Calculated properties

| formula | space group | method | calculated widest gap near the Fermi level [eV] | calculated gap between filled and empty levels [eV] | observed |
|---|---|---|---|---|---|
| TiS3 | P21/m, #11 | HSE06 | 1.066 | 1.066 | band gap = 0.9 eV (77 K, photocurrent spectroscopy) |